First-principles data

* Ba$_{2}$SnTe$_{3}$ [Pnma]: r2SCAN+rVV10 V/N 39.3 Å³ per atom
* ScCo$_{3}$Si$_{2}$ [P6/mmm]: DFT (r2SCAN) V/N 12.6 Å³ per atom
* Mn6CoRu [Cmmm]: DFT (r2SCAN) V/N 13.5 Å³ per atom
* BaTi2O5 [Pnma]: r2SCAN+U V/N 13.8 Å³ per atom; vs measured: BaTi2O5 (C2): volume = 12.70 Å³/atom (293 K, diffraction)
* SrLaAl [P63/mmc]: DFT (r2SCAN) V/N 32.8 Å³ per atom
* AsTeS$_{2}$ [P1]: DFT (r2SCAN) V/N 33.3 Å³ per atom
* Fe$_{3}$GaAl$_{2}$ [Pmmm]: DFT (r2SCAN) V/N 12.6 Å³ per atom
* Mg3ZnTe4 [P-4m2]: r2SCAN+rVV10 V/N 32.0 Å³ per atom
* Zr$_{3}$IrN [Cmcm]: DFT (r2SCAN) V/N 16.9 Å³ per atom
* Bi2Ir2O7 [Fd-3m]: DFT (r2SCAN) V/N 12.5 Å³ per atom
* Sr3GeS4 [Pmn21]: r2SCAN+rVV10 V/N 26.3 Å³ per atom
* SmIO5 [C2/c]: r2SCAN+rVV10 V/N 14.2 Å³ per atom
* Mn$_{2}$Sn [C2/m]: DFT (r2SCAN) V/N 17.6 Å³ per atom; vs measured: Mn2Sn (P63/mmc): volume = 15.23 Å³/atom (diffraction)
* Nb$_{5}$V$_{3}$S$_{20}$ [Cm]: r2SCAN+rVV10 V/N 19.2 Å³ per atom
* 1T-tin diselenide [P-3m1]: r2SCAN+rVV10 V/N 26.4 Å³ per atom; vs measured: volume = 25.74 Å³/atom (diffraction)
* MgFe$_{2}$Ti$_{2}$Sn(PO$_{4}$)$_{6}$ [R3]: r2SCAN+U V/N 12.7 Å³ per atom